InAg23BAs7S32 in P1 was studied in r2SCANh, where its E_form equals -0.20 eV/atom.
Ni12GaTe20Br3 in P-3m1 was studied in r2SCAN+rVV10, where its E_exf equals 8.8 meV/Å^2.
Al5Sc3O12 in Ia-3d was studied in a learned potential, on slabs that it relaxed and DFT didn't, where its mean surface energy γ of the equilibrium morphology (slabs relaxed by ML force field, not by DFT) equals 1.98 J m-2, its surface area share of the dominant form in the equilibrium morphology (slabs relaxed by ML potential, not DFT) equals 70 %, its Wulff shape flatness (MLIP-relaxed slabs, no DFT relaxation) equals 1, its Wulff shape elongation (MLIP-relaxed slabs, no DFT relaxation) equals 1 and its sphericity of the equilibrium crystal shape from slabs relaxed with a machine-learning potential rather than DFT equals 0.95.
Within r2SCAN+rVV10, Pb4Ca3S7 in R3 is found to have a density ρ of 5.59 g/cc, an E_hull (compound itself excluded from the hull) of 16 meV per atom and a cohesive energy Ec of 4.32 eV/atom.
Pd8Fe3(112) in C2/m was studied in r²SCAN, where its electron work function equals 4.65 eV.
TaCa2O4 in Pbca was studied in r²SCAN (remark: the magnetic order is undecided), where its magnetic moment per atom equals 0.00 Bohr magnetons per atom.
Within PBEsol ΔSCF, scaled to measurement, Na2LiY2B3N6 in Pn-3m is found to have an estimated position of the lowest-energy 4f–5d absorption of trivalent cerium of 2.94 eV.
Within r²SCAN, Bi2Ga6Rh8Ba in Immm is found to have an elongation of the equilibrium crystal shape of 1, a flatness of the equilibrium crystal shape of 3.8, a Wulff area ratio A_{hkl}/A_total for the dominant form of 65 %, a Wulff-averaged surface energy of 0.62 J m-2, a formation energy E_f of 5 nm NPs of -0.548 eV/atom and an equilibrium morphology sphericity of 0.69.
In4Mo6Mg2Sc3C6 in P-3c1 was studied in r²SCAN, where its density ρ equals 6.67 g/cc, its E_hull (compound itself excluded from the hull) equals 46 meV per atom, its cohesive energy Ec equals 5.27 eV/atom and its electronic density of states at the Fermi level N(EF) equals 0.42 per eV per atom.
Within r2SCAN+rVV10, BaB2O4 in R3c is found to have a density ρ of 3.92 g/cc and a cohesive energy Ec of 6.67 eV/atom. As measured, it has a density of 3.85 g/cm³ (β, single crystal).
Within r²SCAN, the (10-10) surface of V2W in P-3m1 is found to have an electron work function of 3.89 eV.
Within r²SCAN, LuAuO2 in R-3m is found to have an E_form of -2.40 eV/atom.
chalcopyrite AgAlS2 in I-42d was studied in r²SCAN, where its density ρ equals 3.89 g/cc, its E_hull (compound itself excluded from the hull) equals -79 meV per atom and its cohesive energy Ec equals 4.01 eV/atom. In experiments on it, the density is 3.94 g/cm³ (chalcopyrite).
CaMgPd in Pnma was studied in r²SCAN, where its atomic volume equals 22.4 Å^3/atom.
Cr2Ni8O11 in P-1 was studied in r2SCAN+U, where its shear modulus G equals 104 GPa and its tensile modulus equals 265 GPa.
Ti2Si3S(010) in Cmcm was studied in r²SCAN, where its surface energy σ equals 0.48 J m-2.